Simulation summary

monoclinic NbO10Ta3 (space group Pm, monoclinic) / GLLB-SC / calculated smallest direct gap: 4.880 eV
CuPt-ordered InGaSb2 (space group R3m), -2.25% biaxial strain in the (0001) plane / DFT-PBE / energy relative to the unstrained cell: 9.779 meV/atom / mean in-plane stress, positive in tension: -2.132 GPa
zinc-blende CdSe / GW (G0W0 from PBE) / calculated band gap: 1.22 eV [lab value: band gap = 1.7 eV (sphalerite, 300 K, direct)]
trigonal BeS2Zn (space group P3m1, trigonal) / optB88-vdW / elastic constant C13: 37.70 GPa / elastic constant C33: 180.6 GPa / elastic constant C44: 30.70 GPa
orthorhombic FeNbO4 (space group Cmmm, orthorhombic), +1% isotropic strain within the (001) plane / DFT-PBEsol (remark: not the ground state) / volume: 11.2 Å³ per atom [lab value: unstrained FeNbO4 (P2/c): volume = 10.82 Å³/atom (diffraction)]
cubic FeLaO3 (space group Pm-3m, cubic), under an applied pressure of 20 GPa / PET-OMat-S (machine-learned potential) / volume: 10.6 Å³ per atom [lab value: FeLaO3 (Pnma) at ambient pressure: volume = 12.14 Å³/atom (275 K, diffraction)]
fluorite-type Al2Cu (space group Fm-3m, cubic) / PET-MAD-S 1.6 (machine-learned potential) / lowest optical phonon at the zone centre (negative if imaginary): 254.6 cm⁻¹
In2SeS (space group P-6m2) / PBE+D3(BJ) / lattice constant a: 3.959 Å / lattice constant c: 16.30 Å / density: 5.113 g/cm³ / mean distance to the nearest neighbour: 2.598 Å